LuMgHfN3 in Imm2 was studied in hybrid DFT (HSE06), where its calculated minimum vertical gap between the valence and conduction bands equals 2.09 eV. Within hybrid DFT (HSE06), WAl₂O₆ in P-31m is found to have a calculated minimum vertical gap between the valence and conduction bands of 4.29 eV. TlKF₂ in P2₁/c was studied in hybrid DFT (HSE06), where its calculated minimum vertical gap between the valence and conduction bands equals 4.56 eV. Within hybrid DFT (HSE06), CuBi₂TlSe₄ in R3m is found to have a calculated minimum vertical gap between the valence and conduction bands of 0.67 eV. PbFCl-type BaHBr was studied in hybrid DFT (HSE06), where its calculated minimum vertical gap between the valence and conduction bands equals 4.10 eV. SrSiF₆ in R-3m was studied in DFT (r2SCAN), where its calculated minimum vertical gap between the valence and conduction bands equals 8.69 eV. Within r2SCAN+rVV10, ScCs₃Cl₆ in P2₁/c (no spin) is found to have a calculated minimum vertical gap between the valence and conduction bands of 4.66 eV. TlAsSe₂ in P1 was studied in hybrid DFT (HSE06), where its calculated minimum vertical gap between the valence and conduction bands equals 1.89 eV. Th₂COF₂ in P2/m was studied in hybrid DFT (HSE06), where its calculated minimum vertical gap between the valence and conduction bands equals 2.44 eV. Within DFT (r2SCAN), perovskite TaKO₃ is found to have a calculated minimum vertical gap between the valence and conduction bands of 3.26 eV. Experiment gives it a smallest direct gap of 4.35 eV (single crystal, spectroscopic ellipsometry). Within hybrid DFT (HSE06), BaKSb in P6₃/mmc is found to have a calculated minimum vertical gap between the valence and conduction bands of 1.02 eV. AgTmPo₂ in P-42₁m was studied in hybrid DFT (HSE06) (remark: 4f levels left out), where its calculated minimum vertical gap between the valence and conduction bands equals 0.96 eV. Bi₃LuO₆ in R-3 was studied in hybrid DFT (HSE06), where its calculated minimum vertical gap between the valence and conduction bands equals 3.58 eV. Ga₂HgSeS₃ in P1 was studied in HSE06+D3, where its calculated minimum vertical gap between the valence and conduction bands equals 2.51 eV, its ρ equals 5.42 g/cm³ and its energy relative to competing phases equals 3 meV per atom. Within hybrid DFT (HSE06), SnHfO₄ in Cmmm is found to have a calculated minimum vertical gap between the valence and conduction bands of 4.17 eV. Ca₃O₂CN₂ in P-3m1 was studied in DFT (r2SCAN), where its calculated minimum vertical gap between the valence and conduction bands equals 4.14 eV.